15R-zinc monosulfide (R3m, No. 160) by DFT-HSE06 → calculated widest gap near the Fermi level 3.450 eV, calculated gap between filled and empty levels 3.450 eV; vs lab value: ZnS (phase not stated): band gap = 3.68 eV (300 K)
CsCdTlCl6 (cesium cadmium thallium chloride) (P312, No. 149), neutral interstitial Kr (Kr_i), 27-atom cell by DFT-HSE06 → calculated widest gap near the Fermi level 3.802 eV, calculated gap between filled and empty levels 3.802 eV
MgIn2HfO6 (R3), neutral In vacancy (site 1 of 2), 40-atom cell by rev-vdW-DF2+SOC → calculated widest gap near the Fermi level 2.347 eV, calculated gap between filled and empty levels 0.155 eV
BaP2O4H4 (Ccce), neutral H vacancy, 44-atom cell by DD-RSH-CAM → calculated widest gap near the Fermi level 5.407 eV, calculated gap between filled and empty levels 5.407 eV, net spin moment of the cell 1 μB, largest spin moment on one atom 0.258 μB
Cu3AsS4 (Pmn21, No. 31) by optB88-vdW → calculated widest gap near the Fermi level 1.031 eV, calculated gap between filled and empty levels 0.021 eV; vs lab value: band gap = 1.24 eV
Pb2CdSn3S6 (lead cadmium tin sulfide) (P-1, No. 2) by optB88-vdW → calculated widest gap near the Fermi level 0.472 eV, calculated gap between filled and empty levels 0.472 eV
Pb3Sn3S4Se2 (P3m1, No. 156), neutral Se vacancy defect (Vac_Se) (next to 3 Pb and 3 Sn), 36-atom cell by N12 (remark: doubtful: the cells may differ in a second way, such as a distortion that only some of them made, so their differences needn't come from the stated change) → calculated widest gap near the Fermi level 0.354 eV, calculated gap between filled and empty levels 0.354 eV
Sr2VN3 (C2/c), Ta substituting for V, 1 in 4 by DD-RSH-CAM → calculated widest gap near the Fermi level 3.303 eV, calculated gap between filled and empty levels 3.303 eV
NaCrSe2 (sodium chromium selenide) (P-3m1, No. 164), Co substitutional on Cr (Co_Cr), 1 in 9 by SCAN+rVV10 → calculated widest gap near the Fermi level 1.038 eV, calculated gap between filled and empty levels 1.038 eV
Pb5Sn2S5Se2 (Cm, No. 8), neutral S vacancy defect (Vac_S) (site 5 of 5), 42-atom cell by MS2 → calculated widest gap near the Fermi level 0.247 eV, calculated gap between filled and empty levels 0.247 eV
o-silicon diphosphide (Pnma, No. 62), O substitutional on P (O_P) (site 1 of 4), 1 in 32 by HSE06+D3(BJ) → calculated widest gap near the Fermi level 1.160 eV, calculated gap between filled and empty levels 0.000 eV; vs lab value: undoped SiP2 (Pnma): optical gap = 2.06 eV (5.5 K, A-exciton photoluminescence)
AgCd2GaS4 (silver cadmium gallium sulfide) (Pmn21, No. 31), Cu substitutional on Cd (Cu_Cd), 1 in 8 by DFT-r2SCAN → calculated widest gap near the Fermi level 1.331 eV, calculated gap between filled and empty levels 0.000 eV; vs lab value: undoped AgCd2GaS4 (orthorhombic, Pmn21): optical gap = 2.15 eV (300 K)